- Mn2TiS4 [C2/m], (010) surface, 8.2 Å film: DFT (r2SCAN) density of states N(E) averaged over approximately EF ± 0.2 eV 0.186 states/eV per atom, near-EF spin polarization 99.85 %, largest on-site spin moment 4.312 μB
- In6Ir [P4/mmm], Ag incorporated on the Ir sublattice (AgIr), 1 of 4 replaced: hybrid DFT (HSE06) (remark: doubtful) substitution energy 0.93 eV
- CuK4RbSb2 [R-3m]: HSEsol calculated E_gap 1.35 eV
- CuIrMo6 [Pm-3], neutral Mo vacancy (VMo), relative to the pure elements, supercell of 32 atoms: r2SCAN+SOC (remark: doubtful: it includes the strain energy of another functional's geometry) defect formation energy 2.43 eV
- wurtzite GaAs [P63mc], Ni substituting for Ga, 1 in 18: r2SCAN+rVV10 (remark: doubtful) substitution energy 1.65 eV
- BiSb3Te6 [P21/m], (010) surface plane, 6.4-Å-thick slab: DFT-PBEsol specific surface energy 0.40 J/m2
- Zn4Cd2SeTe5 [P3m1]: hybrid DFT (HSE06) calculated width of the largest electronic gap close to EF 1.216 eV, calculated HOMO-LUMO gap 1.216 eV
- CdZn2Li3Rb3S6 [F222]: DFT-PBEsol conduction-band effective mass 0.25 m_0
- SnFe2Sr2BaO9 [P-3m1]: DFT-PBEsol formation energy from the elements -2.10 eV per atom
- CoFe4Mn [P3m1], (11-20) surface plane, 7.3-Å-thick slab: MEAM (force field) specific surface energy 2.18 J/m2
- BaAu4As2, (100) film, about 12 Å thick (on the ordered crystal's own axes): hybrid DFT (HSE06) density of states N(E) averaged over approximately EF ± 0.2 eV 0.210 states/eV per atom
- Ti4SiC2S [Amm2]: PBEsol+DMFT largest long-lived d-shell local moment in the paramagnetic state 0.069 μB, maximum short-time (τ = 0) d-shell moment 1.560 μB, quasiparticle mass renormalization 1.103
- Ag2ZnGeSe4 [C2]: hybrid DFT (HSE06) atomic volume 25.1 A^3/atom
- Pd2Co4Fe2Mn [P3m1], Ni incorporated on the Pd sublattice (NiPd) (site 2 of 2), 12.5% Ni-doped: DFT (LDA) density of states N(E) averaged over approximately EF ± 0.4 eV 1.308 states/eV per atom, near-EF spin polarization -37.40 %, total spin moment per cell 62.72 μB, largest on-site spin moment 2.891 μB
- PbSnSSe [C2/m]: PET-OMat-S (machine-learned potential) atomic volume 27.4 A^3/atom
- InSbO4 [Cmmm]: DFT (r2SCAN) atomic volume 12.3 A^3/atom
- Bi2PoSe2 [R3m], sheet, 2 layers: r2SCAN+rVV10 harmonic mean of the directional hole effective masses 0.628 m_0
- GaAuTe3 [P-1], (010) surface plane, 6.4-Å-thick slab: DFT (r2SCAN) (remark: doubtful: it includes the strain energy of another functional's geometry) specific surface energy 0.17 J/m2
- NiK2O2 [I4/mmm]: r2SCAN+rVV10 atomic volume 19.2 A^3/atom; vs experiment: volume = 20.06 Å³/atom (diffraction)
- AuY2Si2 [P4/mbm], (100) surface plane, 13.6-Å-thick slab: DFT-PBEsol density of states N(E) averaged over approximately EF ± 0.2 eV 0.538 states/eV per atom
- C40 CrSi2 [P6222], Pt substituting for Si, 1 in 18: PBEsol+DMFT largest long-lived d-shell local moment in the paramagnetic state 0.358 μB, maximum short-time (τ = 0) d-shell moment 1.929 μB
- PbZr2O2 [I4/mmm]: HSEsol density of states N(E) averaged over approximately EF ± 0.4 eV 0.355 states/eV per atom, elastic modulus C11 177.7 GPa, elastic modulus C12 195.3 GPa, elastic modulus C13 85.41 GPa, elastic modulus C33 234.4 GPa, elastic modulus C44 65.53 GPa
- Zr6SnBi2 [P-62m], (10-10) surface, 6.7 Å film: DFT (r2SCAN) average nearest-neighbor distance ⟨dNN⟩ 2.914 Å, z_max − z_min of the slab's atomic positions 4.650 Å, smallest interatomic separation 2.848 Å
- LaAuO3 [P21/m], Co substituting for Au, 1 in 6: DFT (r2SCAN) substitution energy -1.76 eV